Calculated properties

crystal & symmetry & case & theory & remark & result & measured \\
\hline
Au & Fm-3m, no. 225 & at 6 GPa & PBE & - & bulk modulus 175 GPa & Au (Fm-3m) at ambient pressure: bulk modulus = 173.2 GPa (298 K, isothermal) \\
SrRh2Ge2 & I4/mmm, no. 139 & - & r²SCAN+rVV10 & - & density of states within about 0.2 eV of the Fermi level 0.274 states/eV per atom & - \\
In & I4/mmm, no. 139 & +1.5% biaxial strain in the (110) plane, other dimensions held & r²SCAN & - & resistivity at 300 K 12.6 μΩ cm & unstrained In (face-centered tetragonal, I4/mmm): resistivity = 8.4 μΩ cm (273 K) \\
cubic diamond (C) & - & +0.8% uniaxial strain along [001] & PBE+D2 & - & hole mass (harmonic mean over directions) 0.344 m_e; energy relative to the unstrained cell 1.157 meV/atom; uniaxial stress, positive in tension 8.319 GPa & unstrained C (diamond, Fd-3m): hole mass = 1.1 m_e (300 K) \\
ScAlN2 & P-4m2 & - & PBEsol & - & bulk modulus 169 GPa & - \\
Al2Sn & Fm-3m, no. 225 & - & r²SCAN+D3(BJ)-ATM & doubtful & density of states within about 0.2 eV of the Fermi level 0.257 states/eV per atom & - \\
Ga3P2Sb & I-4m2, no. 119 & - & WC & - & computed smallest direct gap 0.413 eV & Ga3P2Sb (alloy, F-43m): band gap = 1.7 eV (film, spectroscopic ellipsometry) \\
shandite-type Ni3Sn2S2 & R-3m, no. 166 & at 5 GPa & MACE-MPA-0 (machine-learned potential) & - & volume 15.6 Å³ per atom & Ni3Sn2S2 (R-3m) at ambient pressure: volume = 16.25 Å³/atom (diffraction) \\
rock-salt LiBr & Fm-3m & at 5 GPa & PBE & - & volume 18.1 Å³ per atom & LiBr (Fm-3m) at ambient pressure: volume = 20.81 Å³/atom (diffraction) \\
NbTaMo2 & Fm-3m & - & PET-OMAD-S (machine-learned potential) & - & formation energy -0.14 eV per atom & - \\
wurtzite ZnO & P63mc, no. 186 & -0.75% biaxial strain in the (0001) plane & GW (G0W0@PBE) & - & computed smallest direct gap 2.034 eV & unstrained ZnO (wurtzite, P63mc): band gap = 3.37 eV \\
C15 CaNi2 & Fd-3m, no. 227 & - & PBEsol & - & formation energy -0.18 eV per atom & - \\
rock-salt KH & - & - & PBEsol & - & volume 22.0 Å³ per atom & volume = 23.15 Å³/atom (diffraction) \\
TiNiGe & F-43m, no. 216 & on the lattice of TiNiSb & MS2 & - & largest spin moment on one atom 0.000 μB & - \\
rock-salt SrSe & Fm-3m, no. 225 & - & PBEsol & - & hole mass (harmonic mean over directions) 0.401 m_e; shear modulus (Hill average) 29.22 GPa; Young's modulus (Hill average) 72.18 GPa; elastic constant C11 106.9 GPa; elastic constant C12 14.71 GPa & - \\
AlB2-type ScB2 & - & - & PBEsol & - & elastic constant C33 388.6 GPa; elastic constant C44 194.4 GPa; Poisson's ratio (Hill average) 0.120; longitudinal speed of sound in a polycrystal 11.24 km/s; transverse speed of sound in a polycrystal 7.383 km/s; elastic Debye temperature 1123 K & Debye temperature = 1020 K (AlB2 type) \\
GaAlN2 & P4/mmm, no. 123 & -1% uniaxial strain along [001] & PET-OMat-S (machine-learned potential) & - & volume 9.1 Å³ per atom & - \\
ZB GaAs & - & +0.75% shear strain between [110] and [001] & PBE+D3 & doubtful: the gap is so narrow that the bands may be inverted & mean electron effective mass 0.02 electron masses & unstrained GaAs (zinc blende, F-43m): electron mass = 0.067 m_e (literature value) \\
InAl3P4 & P-4m2 & - & LDA & - & formation energy -0.50 eV per atom & - \\
wurtzite CdTe & P63mc & at 3 GPa & HSE06@PBE & - & computed band gap 1.60 eV & CdTe (P63mc): band gap = 1.47 eV (film, UV-Vis absorption) \\
CaCAs2 & R-3m, no. 166 & - & PBEsol & - & elastic constant C44 -2.06 GPa & - \\
beta-TeO3 & - & - & PBEsol & - & volume 11.7 Å³ per atom & volume = 11.35 Å³/atom (diffraction) \\
In3NP2 & P3m1, no. 156 & - & PBEsol & - & bulk modulus 77 GPa & - \\
MgCN2 & R-3m & +2.4% biaxial strain in the (0001) plane, other dimensions held & r²SCAN & - & mean distance to the nearest neighbour 1.479 Å; shortest distance from N to its first shell of neighbours 1.229 Å; longest distance from N to its first shell of neighbours 1.229 Å & - \\